TiPd2Cu in I4/mmm
functional: HSE06 hybrid DFT
calculated VBM–CBM gap: 0.0 eV

Fr2Na3Br5 in C2/m
functional: r2SCAN meta-GGA
remark: doubtful
hole effective mass (harmonic mean over directions): 2.927 m_e

CaAg2SiSTe3 in Cm
functional: HSE06 hybrid DFT
heat of formation: -0.6 eV per atom

Sr2Mg2Au2Si3Ge in C2
functional: PET-OMat-S (machine-learned potential)
Hill shear modulus: 42.23 GPa
Young's modulus (Voigt–Reuss–Hill average): 104.1 GPa
highest phonon frequency at q = 0 for the cell used in the calculation: 387.5 1/cm
mixing energy relative to SrMgAuSi2 and SrMgAuGe2 in the I-4m2 structure: -0.712 meV per atom
VRH Poisson's ratio: 0.232
polycrystalline longitudinal elastic wave velocity v_l: 4.457 km s⁻¹

CaPbMo2O8 in I-4
functional: DFT (PBEsol)
volume: 14 Å³/atom

SrCuTeF in P4/nmm, -1.2% uniaxial strain along [100]
functional: CHGNet 0.3.0 (machine-learned potential)
volume: 22 Å³/atom

ScFePt2 in C2/m
functional: PBEsol+DMFT
largest long-lived d-shell local moment in the paramagnetic state: 2.585 μ_B
largest instantaneous d-shell moment m_inst: 2.751 μ_B

InGaB3As5 in Cm
functional: r2SCAN meta-GGA
density ρ: 5.515 g/cm3
mean nearest-neighbour distance: 2.188 Å
cell parameter a: 19.08 Å
b: 3.639 Å
unit-cell edge length c: 5.344 Å
conventional unit cell angle β: 106.2 °

ZnHgBi2As2 in Pm
functional: DFT (PBEsol)
remark: without LO-TO splitting
top zone-centre optical mode: 160 1/cm

Ta2VSiC4 in P3m1
functional: HSE06 hybrid DFT
calculated VBM–CBM gap: 0.0 eV

Mg2Y2HgAu3 in I4mm
functional: PET-MAD-S 1.6 (machine-learned potential)
remark: without LO-TO splitting
top zone-centre optical mode: 224 1/cm

BaCdPt2Al in I-4m2, lattice fixed to that of BaCdPt2In
functional: HSE06 hybrid DFT
calculated VBM–CBM gap: 0.0 eV

PNO in I212121
functional: r2SCAN meta-GGA
heat of formation: -1.3 eV per atom
measured: PNO (alloy, I-42d): formation enthalpy -371.7 kJ/mol, or -1.284 eV/atom (298 K, high-temperature solution calorimetry in sodium molybdate melt)

BaMoPO6 in P312
functional: rMS-RPBEl
remark: not the ground state
calculated VBM–CBM gap: 0.8 eV

Hf4InAl in P-6m2
functional: PET-OMat-S (machine-learned potential)
Hill shear modulus: 51.93 GPa
Young's modulus (Voigt–Reuss–Hill average): 133.9 GPa
stiffness matrix element C11: 181.8 GPa
stiffness matrix element C12: 101.5 GPa
stiffness matrix element C13: 42.25 GPa
stiffness matrix element C33: 218.0 GPa

HgSnBiAs in I2_12_12_1
functional: DFT (PBEsol)
heat of formation: 0.1 eV per atom